Computed values

When CsSrTlCl6 [P312] is calculated with mTASK, the calculated minimum direct band gap is 3.696 eV.
When tetragonal barium orthosilicate [I4/mmm] is calculated with HSE06, the calculated minimum direct band gap is 4.804 eV.
We ran HSE06 on cubic beryllium telluride [F4̄3m] (-0.75% uniaxial strain along [110]) and found that its calculated minimum direct band gap is 4.393 eV, its E_strained − E_unstrained is 0.470 meV per atom and its uniaxial stress (tension positive) is -0.845 GPa. In experiments on unstrained BeTe (zinc blende, F-43m), the smallest direct gap is 4.1 eV (300 K, optical reflection).
We ran HSE06 on marcasite-type OsP2 [Pnnm] and found that its calculated minimum direct band gap is 1.738 eV.
When orthorhombic SnSi₅ [Imm2] (-3% uniaxial strain along [001]) is calculated with HSE06, the calculated minimum direct band gap is 1.080 eV.
When rhombohedral lanthanum aluminate (+2.4% biaxial strain in the (10-10) plane) is calculated with HSE06, the calculated minimum direct band gap is 5.101 eV. Experiment gives unstrained LaAlO3 (perovskite, R-3c) a band gap of 5.6 eV.
We ran r2SCAN on monoclinic strontium aluminate [C2] (-1.5% biaxial strain in the (010) plane) and found that its calculated minimum direct band gap is 5.100 eV. In experiments on unstrained SrAl2O4 (P21), the optical gap is 6.5 eV (onset of fundamental absorption in VUV spectra).
We ran DD-r2SCANH on tetragonal CsLiHgS₂ [I4̄m2] and found that its calculated minimum direct band gap is 2.697 eV.
When tetragonal Mg₅ZnO₆ [P4/mmm] (at 6 GPa) is calculated with vdW-DF2, the calculated minimum direct band gap is 3.529 eV.
When orthorhombic SrCd₂O₃ [Cmmm] (on the lattice of SrCu2O3) is calculated with HSE12s (remark: doubtful), the calculated minimum direct band gap is 0.747 eV.
When Cd3HgZn2Te6 [Cm] (+2% biaxial strain in the (100) plane) is calculated with HSE06, the calculated minimum direct band gap is 1.208 eV, the E_strained − E_unstrained is 3.865 meV per atom and the avg. in-plane stress (+ = tension) is 0.921 GPa.
We ran HSE06 on CdZn5S3Te3 [P3m1] (on the lattice of MgZn5S3Te3) and found that its calculated minimum direct band gap is 0.642 eV.